First-principles data

At the HSE06@PBE level, tetragonal RbCaInP₂ [P4̄m2] ((001) biaxial strain, ε = -1.2%) shows a theoretical VBM–CBM gap of 1.62 eV.
At the PBEsol level, alpha-mercury(II) sulfide shows a theoretical VBM–CBM gap of 1.24 eV. As measured, it has a band gap of 2.1 eV (red HgS).
According to vdW-DF, trigonal HfSSe [P3m1] has a theoretical VBM–CBM gap of 0.94 eV.
At the PBE level, tetragonal BiVO₄ (bismuth vanadium tetraoxide) [P4̄m2] (P = 5 GPa) shows a theoretical VBM–CBM gap of 0.00 eV.
According to LDA, hexagonal Au₂AgSn [P6̄m2] ((0001) biaxial strain, ε = +2%) has a theoretical VBM–CBM gap of 0.00 eV.
At the HSE06@PBE level, trigonal ordered In₀.₅Al₀.₅P [P3m1] (+1% biaxial (0001) strain at constant perpendicular cell length) shows a theoretical VBM–CBM gap of 1.94 eV. Measurements on In0.5Al0.5P (zincblende random alloy, F-43m) find a smallest direct gap of 2.6 eV (film, low-temperature optical absorption).
According to GW (G0W0 from PBE), monoclinic YScIn₂N₄ [P2/m] (ε_[100] = +1%, uniaxial) has a theoretical VBM–CBM gap of 2.59 eV.
According to PBE, a 2D sheet of ordered In₀.₃₇₅Ga₀.₆₂₅Se (in-plane strain: -1%, biaxial) has a theoretical VBM–CBM gap of 1.71 eV.
According to r²SCAN, monoclinic ordered Ta₁.₅Nb₀.₅CrN₃ [Pm] (opposite spins on successive (001) layers) has a theoretical VBM–CBM gap of 0.00 eV.
At the PBE level, tetragonal Zn₃SSe₂ [I4̄m2] shows a theoretical VBM–CBM gap of 1.55 eV.
At the LDA level, tetragonal BaAl₂ZrO₆ [P4/mmm] shows a theoretical VBM–CBM gap of 1.60 eV.
At the GW (G0W0 from PBE) level, tetragonal LaCuOS (lanthanum copper oxysulfide) [P4/nmm] ((001) biaxial strain, ε = +2%) shows a theoretical VBM–CBM gap of 2.70 eV. In experiments on unstrained LaCuOS (ZrCuSiAs type, P4/nmm), the band gap is 3.1 eV (direct).